Crystal & Symmetry & Case & Theory & Remark & Result & experiment \\
\hline
karrooite (MgTi$_2$O$_5$) & - & substitutional Ir impurity at the Ti site (Ir$_{\mathrm{Ti}}$), sublattice concentration 1/12 & DFT-HSE06 & - & theoretical max. energy gap near E$_F$ 2.087 eV; theoretical energy gap between occupied and unoccupied states 2.087 eV; net spin magnetization integrated over the cell 1 Bohr magnetons; maximum spin magnetic moment on a single atom 0.547 Bohr magnetons & undoped MgTi2O5 (pseudobrookite, Cmcm): band gap = 3.4 eV \\
AgAlO2 & Pna21 & - & DFT-HSE06 & - & lattice constant a 5.450 Å; cell length b 6.975 Å; unit cell dimension c 5.406 Å; mass density 5.393 g cm⁻³; mean nearest-neighbour distance 1.910 Å; min. internuclear distance 1.756 Å & a = 5.431, b = 6.98, c = 5.375 Å (diffraction, on the paper's own axes) \\
Hf3Ga3AlTl5 & F222 & - & DFT-r2SCAN & - & mass density 12.01 g cm⁻³; mean nearest-neighbour distance 2.836 Å; lattice constant a 5.801 Å; cell length b 9.810 Å; unit cell dimension c 17.43 Å; average distance between Al and its 12 nearest neighbours 3.059 Å & - \\
Pt2PdAu9 & P4/mmm & Cu substituting for Au (site 2 of 4), 1 in 18 & DFT-r2SCAN & - & substitutional energy -0.17 eV & - \\
intermetallic Ta$_4$Al$_5$ & I4/mmm & (110) surface plane, 12.5 Å thick film & r²SCAN-L & - & average DOS within approximately ±0.2 eV of the Fermi level 0.469 states/eV per atom & - \\
Ga7AlTeSe7 & P3m1 & - & r²SCAN+D3(BJ) & - & lattice constant a 3.795 Å; unit cell dimension c 32.49 Å & - \\
intermetallic PdPt$_5$NiSn & Pmmm & - & DFT-r2SCAN & doubtful: the average over energy may be far from the value at the Fermi level itself, and can even change the other way & average DOS within approximately ±0.4 eV of the Fermi level 1.175 states/eV per atom & - \\
intermetallic ScHfAg$_4$ & P4/mmm & (101) surface plane, 13.0 Å thick film & DFT (LDA) & - & E$_{vac}$ − E$_F$ 4.69 eV & - \\
NbW2C3 & P-6m2 & B substituting for C (next to 6 W), 1 in 12 & DFT-HSE06 & - & substitutional energy 1.02 eV & - \\
SrCaCu2As2 & P-3m1 & (11-20) surface, 4.2 Å film & DFT-HSE06 & - & theoretical E$_g$^dir 1.438 eV & - \\
Mn2AlSi & I4/mmm & (100) surface, 3.7 Å film & PBEsol+SOC & doubtful & average DOS within approximately ±0.2 eV of the Fermi level 1.011 states/eV per atom & - \\
intermetallic SrPd$_4$In & F-43m & neutral Pd-on-In antisite (Pd$_{\mathrm{In}}$), 24-atom cell, chemical potentials of the pure elements & DFT-HSE06 & doubtful: it includes the strain energy of another functional's geometry & defect formation energy 1.36 eV & - \\
Ba2AuIn3Al4 & P-4m2 & - & DFT-PBEsol & - & ΔE$_f$ -0.37 eV per atom & - \\
full-Heusler Co$_2$MnGa & - & substitutional Re impurity at the Ga site (Re$_{\mathrm{Ga}}$), with 12.5% rhenium & DFT-r2SCAN & doubtful: the average over energy may be far from the value at the Fermi level itself, and can even change the other way & electron spin polarization in an energy window around E$_F$ 18.60 % & - \\
intermetallic BaCuZn$_2$ & R3m & (11-20) surface plane, 8.6 Å thick film & DFT-PBEsol & - & average DOS within approximately ±0.2 eV of the Fermi level 0.709 states/eV per atom & - \\
CaLa$_5$S$_8$ (calcium lanthanum sulfide) & I-4 & - & PBEsol+SOC & - & average DOS within approximately ±0.4 eV of the Fermi level 0.511 states/eV per atom & - \\
ZrTiCu & P4/nmm & Hf substituting for Ti, 1 in 8 & r²SCAN+rVV10+SOC & doubtful: it includes the strain energy of another functional's geometry & substitutional energy -0.01 eV & - \\
ScAg$_2$InO$_4$ (scandium silver indium oxide) & P-3m1 & (11-20) surface plane, 8.1 Å thick film & DFT-PBEsol & - & surface energy σ 1.01 J m⁻² & - \\
Zn$_8$SeTe$_7$ & Cm & - & DFT-r2SCAN & - & theoretical max. energy gap near E$_F$ 1.514 eV; theoretical energy gap between occupied and unoccupied states 1.514 eV & - \\
TiCuAl & P-6m2 & neutral Ti vacancy, 36-atom cell, from the pure elements & DFT-r2SCAN & - & defect formation energy 2.76 eV & - \\
Na4AgCuP2 & C2/m & Mg substituting for Cu, 1 in 4 & DFT-HSE06 & - & theoretical max. energy gap near E$_F$ 1.048 eV; theoretical energy gap between occupied and unoccupied states 0.000 eV & - \\
Ga$_3$NP$_2$ & Imm2 & (010) surface plane, 16.4 Å thick film & DFT-HSE06 & - & E$_{vac}$ − E$_{CBM}$ 4.57 eV & - \\
intermetallic CaTl$_3$ & Pm-3m & (111) surface plane, 22.0 Å thick film & MACE-MPA-0 (machine-learned potential) & - & surface energy σ 0.36 J m⁻² & - \\
intermetallic Mg$_9$In$_2$Al & P4/mmm & neutral Al-on-In antisite (Al$_{\mathrm{In}}$), 48-atom supercell & HSE12s & - & average DOS within approximately ±0.4 eV of the Fermi level 0.360 states/eV per atom & - \\